Calculated properties

| crystal | symmetry | system | method | volume [Å³ per atom] | observed |
|---|---|---|---|---|---|
| SrZn2Sb2 | P-3m1 | - | PET-OMAD-S (machine-learned potential) | 26.3 | volume = 27.06 Å³/atom (diffraction) |
| tetragonal CdZnS$_2$ | P$\bar{4}$m2 | (001) plane strained biaxially by -2.4% | Stillinger-Weber (force field) | 21.6 | - |
| γ-TiAl | P4/mmm | - | vdW-DF | 16.8 | - |
| zinc-blende CdTe | F-43m | at 1.5 GPa | LAK | 36.1 | CdTe (F-43m) at ambient pressure: volume = 34.01 Å³/atom (diffraction) |